{"formula": "beta-Na2S2", "xc": "BEEF-vdW, with its ensemble's spread", "E_form [eV atom⁻¹]": -0.9, "lab value": "formation enthalpy -398 kJ/mol (powder, 298.15 K, experimental value quoted from the National Bureau of Standards tables)"}
{"formula": "δ-CsPbI3", "sg": "#62", "xc": "r²SCANh", "E_form [eV atom⁻¹]": -1.2, "lab value": "formation enthalpy -538.9 kJ/mol (solution calorimetry in DMSO)"}
{"formula": "Na2SiO3", "sg": "#36", "xc": "r²SCAN+rVV10", "E_form [eV atom⁻¹]": -2.6, "lab value": "formation enthalpy -1554.9 kJ/mol, or -2.6859 eV/atom (298 K)"}
{"formula": "chalcopyrite CuInSe2", "sg": "#122", "xc": "GGA-PBEsol", "E_form [eV atom⁻¹]": -0.4, "lab value": "formation enthalpy -200 kJ/mol, or -0.52 eV/atom"}
{"formula": "manganosite (MnO)", "xc": "LAK", "E_form [eV atom⁻¹]": -2.0, "lab value": "formation enthalpy -385.22 kJ/mol (manganosite, 298 K, calorimetry)"}
{"formula": "double perovskite Cs2NaFeCl6", "sg": "Fm-3m", "xc": "HSEsol", "E_form [eV atom⁻¹]": -1.8}
{"formula": "chalcopyrite CuInTe2", "xc": "rVV10", "E_form [eV atom⁻¹]": -0.2, "lab value": "formation enthalpy -107.1 kJ/mol"}
{"formula": "Eu3In2P4", "sg": "#58", "xc": "r²SCAN+D3", "E_form [eV atom⁻¹]": -1.1}
{"formula": "cubic Laves phase YIr2", "xc": "vdW-DF3-opt2", "E_form [eV atom⁻¹]": -0.8, "lab value": "formation enthalpy -0.616 eV per atom (give or take 0.029, by direct-synthesis calorimetry)"}
{"formula": "Ba4Cu3Ge20", "sg": "Pm-3n", "xc": "PBE0", "E_form [eV atom⁻¹]": -0.3}
{"formula": "Aurivillius-phase SrBi2Nb2O9", "sg": "#36", "xc": "revPBE+D3", "E_form [eV atom⁻¹]": -2.2}
{"formula": "orthorhombic Sb2Se3", "xc": "AM05", "E_form [eV atom⁻¹]": -0.3, "lab value": "formation enthalpy -127.9 kJ/mol (powder, 298.15 K, direct-synthesis block calorimetry)"}
{"formula": "Pt2B", "sg": "P63/mmc", "xc": "vdW-DF2", "E_form [eV atom⁻¹]": -0.1}
{"formula": "B2 ScIr", "sg": "Pm-3m", "xc": "HSE06, corrected for spin-orbit coupling", "E_form [eV atom⁻¹]": -1.2, "lab value": "formation enthalpy -180 kJ/mol (give or take 0.031, by direct synthesis calorimetry)"}
{"formula": "LuAu2", "sg": "#139", "xc": "LDA", "E_form [eV atom⁻¹]": -0.9}
{"formula": "7M weberite Ca2Ta2O7", "xc": "B3LYP", "E_form [eV atom⁻¹]": -3.4}